NiNbP2 in P63/mmc was studied in PET-OMat-S (machine-learned potential), where its volume equals 14.2 A^3/atom. As measured, NiNbP2 (Pnma) has a volume of 13.78 Å³/atom (diffraction).
Within r2SCAN-L, L12 MnNi<sub>3</sub> is found to have a mean density of states in a window of roughly ±0.4 eV centred on E<sub>F</sub> of 0.869 states/eV per atom, a spin polarization near the Fermi level of 3.26 % and a maximum spin magnetic moment on a single atom of 3.357 μ_B. Experiment gives it an ordered moment of 3.15 μB (for Mn, atomically ordered alloy, approximate value).
Within DFT (PBEsol), a (001)-oriented slab of HfVO<sub>4</sub> (about 10 Å thick ({110} on the underlying tetragonal axes), with S for the outermost O) (remark: doubtful) is found to have a WF of 6.49 eV.
Within WC, the (10-11) surface of Ca3N2 in P-3m1 (8.9 Å film) is found to have a VBM depth below vacuum of 2.47 eV.
The (10-11) surface of Ti2Ta in P6/mmm (9.1 Å film) was studied in HSEsol (remark: doubtful: the cells may differ in a second way, such as a distortion that only some of them made, so their differences needn't come from the stated change), where its mean density of states in a window of roughly ±0.2 eV centred on E<sub>F</sub> equals 1.103 states/eV per atom.
A 2D sheet of Sn<sub>4</sub>PtS<sub>3</sub>Se<sub>7</sub> in Cm (2 layers) was studied in HISS (remark: doubtful), where its electron affinity (EA) equals 5.16 eV.
Within DFT (PBEsol), the (11-20) surface of KAgF<sub>6</sub> in R-3m (11.5 Å film) is found to have a surface energy per unit area of 0.06 J/m2.
Within DD-RSH-CAM, Zn-site Te (Te<sub>Zn</sub>) in LN-type ZnSnO<sub>3</sub> (1 in 8) is found to have a theoretical largest gap near E<sub>F</sub> of 1.870 eV and a theoretical HOMO-LUMO gap of 0.000 eV. Experiment gives undoped ZnSnO3 (R3c) a band gap of 3.4 eV.